DFT results

Formula  Space group  System  Method  Remark  Result  lab value
Sc4GaAs5  Imm2, #44  -  OFR2  -  formation enthalpy -0.8 eV atom⁻¹  -
Co4Ni4AsP3  I4mm, #107  -  HSE06  doubtful: the average over energy may be far from the value at the Fermi level itself, and can even change the other way  electronic DOS in a window of about ±0.4 eV centered on the Fermi energy 0.193 states/eV per atom  -
Nb2PdSi2  Immm, #71  +1.5% axial strain in the [100] direction  GGA-PBEsol  -  electronic DOS in a window of about ±0.2 eV centered on the Fermi energy 0.332 states/eV per atom; strain-induced change in total energy 2.359 meV/atom; tension-positive uniaxial stress 3.438 GPa  -
burnt lime (CaO)  P63/mmc, #194  -  LDA  -  atomic volume 13 Å3/atom  CaO (Fm-3m): volume 13.95 Å³/atom (298 K, diffraction)
Mg2ZnCd3S2Se4  P1  -  r2SCAN+SOC  doubtful: it includes the strain energy of another functional's geometry  ΔE_mix vs. Cmc21 MgCd2SSe2 and Cmc21 MgZn2SSe2 3.475 meV/atom  -
TaWPd6  Cmmm, #65  -  PET-OMat-S (machine-learned potential)  -  formation enthalpy -0.3 eV atom⁻¹  -
silver bismuth tungstate (AgBiW2O8)  P-1, #2  -  GGA-PBEsol  -  minimum optical phonon frequency ω_min at the Γ point (imaginary modes negative) 23.15 1/cm; orientationally averaged electronic relative permittivity εr,∞ 6.239; mean long-wavelength refractive index 2.498  -
PbBiO2F  P21/m, #11  +1.5% axial strain in the [001] direction  r²SCAN  -  minimum optical phonon frequency ω_min at the Γ point (imaginary modes negative) 46.73 1/cm; orientationally averaged electronic relative permittivity εr,∞ 4.607; mean long-wavelength refractive index 2.146  -